First-principles data

Q: What does GFN1-xTB (tight binding) give for orthorhombic In6PNAs4 [#25] ((001) biaxial strain, ε = -2.4%)?
A: The mean atomic volume is 25 Å^3/atom.

Q: What does GGA-PBEsol give for orthorhombic ordered Hf0.5Zr0.5N [#51]?
A: The mean atomic volume is 12 Å^3/atom.

Task: estimate the MACE-MPA-0 (machine-learned potential) result for tetragonal SrHfBi2Sb4 [#123] (at 1 gigapascals).
Answer: mean atomic volume 28 Å^3/atom

Task: estimate the GGA-PBE result for orthorhombic ordered InP0.5Sb0.5 [#25].
Answer: mean atomic volume 31 Å^3/atom

Task: estimate the GGA-PBEsol result for Zn5S2Se2Te [R3m] (+1.6% biaxial strain in the (0001) plane).
Answer: mean atomic volume 23 Å^3/atom

Q: What does r²SCAN give for fcc copper (uniaxial strain ε = +3% along [111])?
A: The mean atomic volume is 12 Å^3/atom.
As measured, unstrained Cu (Fm-3m) has a volume of 11.81 Å³/atom (diffraction).

Task: estimate the r²SCAN result for gamma-TiAl [P4/mmm].
Answer: mean atomic volume 16 Å^3/atom

Q: What does RPBE give for Na2O [Pn-3m]?
A: The mean atomic volume is 22 Å^3/atom.
As measured, Na2O (Fm-3m) has a volume of 14.25 Å³/atom (diffraction).

Task: estimate the PBE+D3(BJ) result for trigonal ordered TaS0.25Se1.75 [#156].
Answer: mean atomic volume 21 Å^3/atom

Task: estimate the SevenNet-l3i5 (machine-learned potential) result for cubic SrRuO3 [Pm-3m].
Answer: mean atomic volume 13 Å^3/atom
In experiments on SrRuO3 (Pnma), the volume is 12.08 Å³/atom (diffraction).

Task: estimate the AM05 result for PbHgSSe [P4/mmm].
Answer: mean atomic volume 24 Å^3/atom

Q: What does r²SCAN give for Ti3Nb2C2N3 [Imm2] (-1.5% biaxial strain in the (001) plane)?
A: The mean atomic volume is 10 Å^3/atom.